According to PET-OMat-S (machine-learned potential), Fe3Al [Fm-3m] has a volume of 11.7 Å³/atom. At the r2SCAN+D3(BJ) level, Zr₂TiSe₃Te₃ [P3m1, #156] (under an applied pressure of 4.5 GPa) shows a volume of 24.2 Å³/atom. According to r²SCAN, GaInS₂ [R3̄m, #166] has a volume of 20.9 Å³/atom. At the r²SCAN level, Sr2CaCoS6 [P21/c] (spins ferromagnetic) shows a volume of 22.1 Å³/atom. According to r²SCAN, cadmium metastannate [R3̄, #148] (ordered R3̄ structure with 62% unlike-atom pairs) has a volume of 13.0 Å³/atom. According to SevenNet-0 (machine-learned potential), SrGeBr₆ [Fm3̄m, #225] has a volume of 44.5 Å³/atom. According to PET-OMat-S (machine-learned potential), YTi₄Mn₅ [P4/mmm, #123] has a volume of 14.8 Å³/atom. According to PET-OMat-S (machine-learned potential), BaCaMn4As4 [Pm] (+2% biaxial strain in the (001) plane) has a volume of 20.8 Å³/atom. According to LAK, Sc3InN4 [Pm-3m] has a volume of 12.0 Å³/atom. At the MACE-MPA-0 (machine-learned potential) level, Cu2CdSnSTe3 [Cm] shows a volume of 28.6 Å³/atom. At the PET-OMat-S (machine-learned potential) level, CuAl2-type iron digermanide (-1.5% [001] uniaxial strain) shows a volume of 14.4 Å³/atom. According to PBEsol+D3, sulfurous anhydride [Aea2, #41] has a volume of 14.4 Å³/atom. Experimentally, it has a volume of 18.45 Å³/atom (143 K, diffraction). According to r²SCAN, IrCr₂BiO₈ [Cmmm, #65] (remark: doubtful) has a volume of 11.0 Å³/atom. According to r²SCAN, lead(II) zirconate [R3̄c, #167] has a volume of 14.2 Å³/atom. As measured, PbZrO3 (Pbam) has a volume of 14.25 Å³/atom (300 K, diffraction). According to MS0, Hf₈Ru₃Au [P4/mmm, #123] has a volume of 18.5 Å³/atom. According to rVV10, AgPbSBr [P4/nmm, #129] has a volume of 34.8 Å³/atom.